1. GaAl₂N₃ (space group P3m1), at the lattice parameters of ScAl₂N₃: DFT-PBEsol computed band gap 2.3 eV; vs expt.: GaAl2N3 (alloy, P63mc): band gap 4.87 eV (film, optical transmittance and reflectance)